Calculations on HfSn2GeO8 (space group Immm) with PET-MAD-S 1.6+D3(BJ) (machine-learned potential) yield an incompressibility of 216 GPa.

Calculations on WPt2In (space group P4/mmm) with DFT (PBEsol) yield a formation enthalpy of -0.26 eV/atom.

With r2SCAN meta-GGA, we obtain for Zr6RuAlC4 (space group P-6m2) a N(E) within ~0.4 eV of E_F of 0.340 states/eV per atom.

Calculations on TiFe2Ga (space group Fm-3m) with DFT-LDA yield a net spin moment of 0.19 μB per atom.

With HSE06 hybrid DFT, we obtain for Hf2ZrSnSe4S4 (space group C2/m) (remark: doubtful: it includes the strain energy of another functional's geometry) a formation enthalpy of -1.28 eV/atom.

With EAM (force field), we obtain for TaNi5 (space group P-62m) (-4.5% uniaxial strain along [0001], other dimensions held) (remark: without LO-TO splitting) a highest Γ-point phonon frequency of 350 1/cm.

Calculations on Zn4SSe3 (space group Cm) with MACE-MPA-0 (machine-learned potential) yield a volume of 22.8 Å^3/atom.

Calculations on MgScTi2N (space group P4/mmm) with DFT (PBEsol) yield a product of resistivity and electron mean free path in the ab plane of 14.87 10⁻¹⁶ Ω m², a ρ_0λ along c of 13.57 10⁻¹⁶ Ω m², an isotropic Poisson ratio (VRH) of 0.216, an aggregate compressional wave velocity V_P of 8.056 km/s, an aggregate shear-wave velocity V_S of 4.849 km/s and a θ_D from elastic constants of 642.1 K.

With HSE06 hybrid DFT, we obtain for ordered LaOBr0.25Cl0.25I0.5 (space group I4mm) a volume of 25.7 Å^3/atom.

Calculations on Sr3STe2 (space group I4/mmm) with DFT (PBEsol) yield a formation enthalpy of -1.83 eV/atom.

With DFT (PBEsol), we obtain for Li3MgLa2Pd4 (space group C222) a formation enthalpy of -0.54 eV/atom.

With HSE06+D3(BJ), we obtain for Hf2ZrSnSe8 (space group P3m1) a volume of 24.0 Å^3/atom.

Calculations on Ta2W4Mo (space group R-3m) with EAM (force field) yield an incompressibility of 260 GPa.

Calculations on Mg2AgAlSe4 (space group I-42m) with r2SCAN meta-GGA yield a static k value of 7.4.

With DFT (PBEsol), we obtain for lithium hexafluorotitanate (space group P-31m) (+2.25% shear strain between [0001] and [1-100]) (remark: without LO-TO splitting) a highest Γ-point phonon frequency of 592 1/cm.

Calculations on NiAgTe (space group P4/nmm) with HISS yield a calculated bandgap of 0.00 eV.

Calculations on CaSn2N2 (space group R-3m) with SevenNet-l3i5+D3(BJ) (machine-learned potential) (remark: doubtful: it relaxed to a cell whose proportions differ from the given one's by over 8%) yield an incompressibility of 90 GPa.

Calculations on NaLiSeO4 (space group I-4) with MACE-MPA-0 (machine-learned potential) yield a formation enthalpy of -1.53 eV/atom.

Calculations on ordered Ba0.5Sr0.5SbO2Cl (space group Amm2) with HSE06 hybrid DFT yield a volume of 20.1 Å^3/atom.

Calculations on Sn3Si4C3 (space group R3m) (+1% biaxial strain in the (0001) plane) with r2SCAN meta-GGA (remark: doubtful: the k-mesh, or the interpolation on it, may be too coarse; without LO-TO splitting) yield a highest Γ-point phonon frequency of 818 1/cm.

With PBEsol+U, we obtain for Cu2InGaO4 (space group C2/m) a CBM effective mass of 0.33 mₑ.

Calculations on rock-salt barium telluride (space group Fm-3m) with DFT (PBEsol) yield a directionally averaged lattice thermal conductivity κ_L at 300 K of 8.149 W/(m·K) and a mean κ_lat of the monoisotopic crystal at T = 300 K of 8.383 W/(m·K).

With r2SCAN meta-GGA, we obtain for Hg3SeTe2 (space group P-4m2) a mass per unit volume of 7.740 g cm⁻³, an average distance from each atom to its closest neighbor of 2.772 Å, a lattice parameter along the a axis of 4.570 Å, a unit cell dimension c of 19.23 Å and a Hg-site bond length averaged over the 4 nearest neighbours of 2.792 Å.

With optPBE-vdW, we obtain for InGaSe2Te (space group Cm) (-2.25% biaxial strain in the (001) plane, other dimensions held) (remark: without LO-TO splitting) a highest Γ-point phonon frequency of 280 1/cm.

With PET-OMat-S (machine-learned potential), we obtain for ordered Mg1.5Zn0.5CuSi (space group P3m1) a formation enthalpy of -0.02 eV/atom.

Calculations on Rb2Na2HgAs2 (space group R-3m) (on the lattice of K2Na2HgAs2) with DFT-LDA (remark: without LO-TO splitting) yield a highest Γ-point phonon frequency of 283 1/cm.

With r2SCAN meta-GGA, we obtain for Ca2Mg4PdPt3 (space group Amm2) a formation enthalpy of -0.78 eV/atom.

With MN15-L, we obtain for NbTiCN (space group P-6m2) a N(E) within ~0.2 eV of E_F of 0.422 states/eV per atom.

With DFT-LDA, we obtain for macedonite (lead titanate) (+2% biaxial strain in the (110) plane) (remark: doubtful: it relaxed to a cell whose proportions differ from the given one's by over 8%) a volume of 12.4 Å^3/atom. When unstrained PbTiO3 (P4mm) is measured, the volume is 12.67 Å³/atom (158 K, diffraction).

With HSE06 hybrid DFT, we obtain for B2NAs (space group P-4m2) (-1.6% uniaxial strain along [001]) a volume of 9.3 Å^3/atom.

Calculations on Ni5Ge (space group C2/m) with MACE-MPA-0 (machine-learned potential) yield a Hill-averaged shear modulus G_H of 68.08 GPa, a modulus of elasticity (Hill average) of 182.7 GPa, an isotropic Poisson ratio (VRH) of 0.342, an aggregate compressional wave velocity V_P of 5.603 km/s, an aggregate shear-wave velocity V_S of 2.745 km/s and a θ_D from elastic constants of 410.1 K.

With r2SCAN meta-GGA, we obtain for Al2BAs3 (space group P3m1) (+1% uniaxial strain along [0001]) a lattice parameter along the a axis of 3.806 Å, a unit cell dimension c of 9.575 Å, a mass per unit volume of 4.004 g cm⁻³, an average distance from each atom to its closest neighbor of 2.274 Å, a shortest B–neighbor distance in the first coordination shell of 2.088 Å and a largest B–ligand distance in the first coordination shell of 2.296 Å.